Simulation summary

Co3C [R-3c] by r²SCAN -> magnetic moment 0.96 Bohr magnetons per atom
L10 CoNi, P4/mmm before relaxation by LAK -> magnetic moment 1.29 Bohr magnetons per atom; vs observed: CoNi (alloy, Fm-3m): saturation moment per atom = 1.235 μB (magnetic induction)
HoFe3Cu2 [P6/mmm] by LDA (VWN) -> magnetic moment 0.95 Bohr magnetons per atom
Mn2IrCo2PdAl2 [Imma] by r²SCAN -> magnetic moment 1.17 Bohr magnetons per atom
Cs2CrClBr5 [I4mm], -2.4% biaxial strain parallel to (001) by AM05 -> magnetic moment 0.25 Bohr magnetons per atom
gamma′-Ni3Al [Pm-3m] by LDA -> magnetic moment 0.12 Bohr magnetons per atom; vs observed: saturation moment per atom = 0.0563 μB (magnetization measurement)
TiCuAgF8 [P3m1] by LDA -> magnetic moment 0.01 Bohr magnetons per atom
CrPt5 [P4/mmm], -1% biaxial strain in the (001) plane by LDA -> magnetic moment 0.00 Bohr magnetons per atom
CoGaGe [P4/nmm] by r²SCAN -> magnetic moment 0.22 Bohr magnetons per atom
Co6CAs2 [P-31m], P = 10 GPa by HSE06 -> magnetic moment 1.23 Bohr magnetons per atom
Sr2NiReO6 [I4/m] by LAK -> magnetic moment 0.30 Bohr magnetons per atom
Nb2Mo5Co [Pmmm] by r²SCAN -> magnetic moment 0.22 Bohr magnetons per atom